ZnPd3 (P-6m2) / MACE-MPA-0 (machine-learned potential) / cell volume per atom: 15.2 A^3/atom
Cu2YGaSe4 (I-42m), on the lattice of Cu2InGaSe4 / r²SCAN / lowest optical-branch frequency at the BZ center (negative for an imaginary mode): 28.87 cm-1
Ga2Cu2STe3 (C2), +2% equibiaxial strain in (001) / DSH+SOC / calculated lowest direct bandgap: 1.453 eV
Cu2ZnI4 (P-42m) / MS-B86bl (remark: doubtful) / electron effective mass m*: 0.25 mₑ
CuAl2-type CuIn2 / PET-OMAD-S (machine-learned potential) / cell volume per atom: 19.2 A^3/atom
La2SSeH2 (P-3m1) / PBEsol / single-crystal elastic constant C13: 48.83 GPa / single-crystal elastic constant C33: 128.6 GPa / single-crystal elastic constant C44: 57.56 GPa / VRH Poisson's ratio: 0.226 / longitudinal acoustic velocity (polycrystalline average): 5.114 km s⁻¹ / shear sound speed (polycrystalline): 3.042 km s⁻¹
NbAlO4 (I-4m2), +1% equibiaxial strain in (001) / M08-HX / calculated lowest direct bandgap: 6.430 eV
Cu2GaBTe4 (I-4), -1% uniaxial strain along [100] / r²SCAN (remark: doubtful) / static dielectric constant ε0: 12.6
Zr3TaC2N2 (Cmmm) / r2SCAN+SOC / cell volume per atom: 12.0 A^3/atom
SnMgS3 (R-3) / HSE06+D3(BJ) / formation energy: -1.04 eV per atom
Zr3S2SeTe3 (R3) / rVV10 / density of electronic states g(E) within roughly 0.2 eV on either side of the Fermi level: 0.223 states/eV per atom / Hill-averaged shear modulus GH: 19.14 GPa / E_VRH: 47.83 GPa / single-crystal elastic constant C11: 87.06 GPa / single-crystal elastic constant C12: 20.88 GPa / single-crystal elastic constant C13: 12.56 GPa
Al4GaAs4Sb (Imm2), lattice parameters set to InAl4As4Sb values / DD-r2SCANH / calculated lowest direct bandgap: 1.800 eV
CaPdAl6 (P4/mmm), -0.8% biaxial strain in the (001) plane / r²SCAN / cell volume per atom: 19.2 A^3/atom
SnGe9 (Cm) / r²SCAN / lattice parameter a: 13.52 angstrom / unit-cell parameter b: 4.077 angstrom / unit cell dimension c: 9.990 angstrom / density ρ: 5.351 g/cm^3 / average distance from each atom to its closest neighbor: 2.473 angstrom / cell angle beta (conventional cell): 119.4 °
Sn2SiGe2 (R3m) / HISS / cell volume per atom: 26.4 A^3/atom
BC8 Si, -3% equibiaxial strain in (001) / r²SCAN / cell volume per atom: 17.5 A^3/atom [lab value: unstrained Si (Ia-3): volume = 18.26 Å³/atom (diffraction)]
In4BSb5 (Imm2) / PBEsol / lowest optical-branch frequency at the BZ center (negative for an imaginary mode): 32.20 cm-1
HgRhNiIn (F-43m), on the lattice of MgRhNiIn / MS-B86bl / magnetic moment: 0.02 μB/atom
InVO4 (Pnc2) / HSE06 (remark: doubtful: it includes the strain energy of another functional's geometry) / formation energy: -2.07 eV per atom
Ba2Sb (Fm-3m) / TM / density of electronic states g(E) within roughly 0.2 eV on either side of the Fermi level: 0.860 states/eV per atom / mean Fermi velocity ⟨vF⟩: 3.221 10⁵ m/s
AlAgCsFrCl6 (F-43m) / r²SCAN / static dielectric constant ε0: 8.8
Al2In2SbAs3 (P-4m2) / PBEsol / lowest optical-branch frequency at the BZ center (negative for an imaginary mode): 34.52 cm-1
Ag3ZrSc2 (P4/mmm) / vdW-DF-C09 / density of electronic states g(E) within roughly 0.2 eV on either side of the Fermi level: 1.064 states/eV per atom
SnAg2GeBr6 (R3), uniaxial ε_[0001] = -4.5%, ε⊥ = 0 / PBEsol (remark: without LO-TO splitting) / maximum zone-center phonon frequency (no LO-TO splitting): 158 cm-1